Simulation summary

Compound  Space group  System  Theory  Remark  Result  measured
alpha-quartz SiO2  P3221  V substituting for Si, 1 in 9  DFT (PBEsol)  doubtful  theoretical max. energy gap near EF 3.314 eV  undoped SiO2 (quartz, P3121): band gap 9.0 eV (approximate)
tetragonal Ti2TaCo3  P4/mmm  Hf dopant on a Ti site, 1 in every 8 substituted  DFT (r2SCAN)  doubtful: it relaxed to a cell whose proportions differ from the given one's by over 8%  mean density of states in a window of roughly ±0.4 eV centred on EF 0.596 states/eV per atom; spin polarization around the Fermi energy 65.46 %; M_tot per cell 14.9 μ_B; maximum site-projected spin moment 1.559 μ_B  -
trigonal InSbCl6  P312  neutral He interstitial, supercell of 24 atoms  rVV10  -  theoretical max. energy gap near EF 2.337 eV; theoretical E_LUMO − E_HOMO 2.337 eV  -
Ba2MnB2O6  C2/m  -  hybrid DFT (HSE06)  not the ground state  atomic volume 13.1 Å3/atom  -
monoclinic Pb6S5Se  C2/m  -  HLE16  doubtful  average electron effective mass 0.25 mₑ  -
Y4PtGa12  Im-3m  In substituting for Ga (12-fold site), 1 in 24  hybrid DFT (HSE06)  -  mean density of states in a window of roughly ±0.4 eV centred on EF 0.197 states/eV per atom  -
hexagonal LaPtPdIn  P6_3mc  (10-10) facet, film 8.0 angstroms in thickness  optB86b-vdW  doubtful: it includes the strain energy of another functional's geometry  E_surf 1.52 J/m²  -
tetragonal Zr3Pd2Al  P4/mmm  Ta dopant on a Zr site (next to 4 Al, 4 Pd and 4 Zr), 1 in every 12 substituted  vdW-DF3-opt2  doubtful: it includes the strain energy of another functional's geometry  substitution energy 0.80 eV  -
Ta5B2P  Fmmm  neutral Ta vacancy (9-fold site), 32-atom cell, from the pure elements  PET-OMAD-S (machine-learned potential)  -  formation energy 3.71 eV  -
Mo3Cr4  I4/mmm  -  DFT (LDA)  -  mean density of states in a window of roughly ±0.2 eV centred on EF 0.779 states/eV per atom  -
B1 aluminium nitride  -  -  HLE16  -  average electron effective mass 0.42 mₑ  -
trigonal ScHf3Al8  P3m1  neutral Hf vacancy defect (next to 12 Al, 1 Hf and 3 Sc), supercell of 36 atoms  HISS  -  mean density of states in a window of roughly ±0.4 eV centred on EF 0.276 states/eV per atom  -
monoclinic LuSbI6  C2  isolated sheet, 3L  SCAN+rVV10  -  ionization potential (IP) 6.37 eV  -
monoclinic Pd2NiAu3Sn6  C2/m  (110) facet, film 12.1 angstroms in thickness  DFT (r2SCAN)  -  mean density of states in a window of roughly ±0.2 eV centred on EF 0.491 states/eV per atom  -
tetragonal Sc5RuNi2  I4/mcm  neutral B interstitial, 32-atom supercell, elemental reference states  DFT (r2SCAN)  -  formation energy -0.06 eV  -
monoclinic Ba2CoSi2O7  -  neutral H interstitial, 24-atom supercell, elemental reference states  DFT (PBEsol)  -  formation energy 1.10 eV  -
tetragonal Zr8Au  I4/mmm  (110) facet, film 13.5 angstroms in thickness  DFT (r2SCAN)  -  E_surf 1.76 J/m²  -
ScCr2Ga4  I4/mmm  (101) surface, 11.8 Å film  DFT (r2SCAN)  doubtful  mean density of states in a window of roughly ±0.2 eV centred on EF 0.434 states/eV per atom; spin polarization around the Fermi energy -16.61 %  -
aluminium antimonide  -  Ge dopant on an Al site, 1 in every 27 substituted  DFT (r2SCAN)  doubtful  M_tot per cell 0.250 μ_B; maximum site-projected spin moment 0.030 μ_B  -
hexagonal Mn3Ge  P6_3/mmc  -  DFT (LDA)  -  mean density of states in a window of roughly ±0.4 eV centred on EF 1.290 states/eV per atom; spin polarization around the Fermi energy 40.90 %; maximum site-projected spin moment 1.254 μ_B  ordered moment 2.2 μB (for Mn, give or take 0.1, at 10 K, by polarised neutron diffraction, on a single crystal)
rhombohedral BaRh2Sb  R-3m  Pb dopant on a Sb site, 1 in every 8 substituted  DFT (r2SCAN)  -  substitution energy 1.19 eV  -
L10 NbIr  -  Cd dopant on a Nb site, 1 in every 16 substituted  DFT (LDA)  doubtful: it includes the strain energy of another functional's geometry  substitution energy 1.56 eV  -
Rb2LiHgF6  Fm-3m  -  DFT (PBEsol)  -  polycrystalline P-wave velocity 3.418 km/s  -
monoclinic Hf3Ti2S10  C2/m  isolated sheet, 1 ML  DFT (r2SCAN)  -  theoretical energy band gap 0.79 eV  -
tetragonal Ag4CuIn  P4/mmm  Mg dopant on an Ag site (13-fold site), 1 in every 16 substituted  HSE03  doubtful  mean density of states in a window of roughly ±0.4 eV centred on EF 0.279 states/eV per atom  -
rhombohedral Ge4S2SeTe  R3m  neutral Ge-on-S antisite (site 1 of 2), 32-atom supercell, elemental reference states  PET-MAD-S 1.6 (machine-learned potential)  -  formation energy 1.56 eV  -
orthorhombic NbSn  Cmcm  -  DFT (r2SCAN)  -  ΔHf -0.10 eV per atom  -
monoclinic Ag2Zn3Ga2  C2/m  -  r2SCAN+SOC  doubtful: it includes the strain energy of another functional's geometry  ΔHf 0.05 eV per atom  -
InGaAl2P2Sb2  Cm  (010) surface, 6.2 Å film  PBEsol+D3(BJ)  doubtful: it includes the strain energy of another functional's geometry  E_surf 0.81 J/m²  -
hexagonal Y6NiSiGe  P-6  -  optB86b-vdW  -  ΔHf -0.51 eV per atom  -
tetragonal TaNb7  I4/mmm  neutral Nb vacancy defect (site 1 of 3), supercell of 32 atoms  DFT (r2SCAN)  -  mean density of states in a window of roughly ±0.4 eV centred on EF 1.331 states/eV per atom  -
triclinic In4Al4AsP5Sb2  P1  -  DFT (PBEsol)  doubtful: the gap is so narrow that the bands may be inverted  harmonic average of the effective mass of holes over crystal directions 0.170 mₑ  -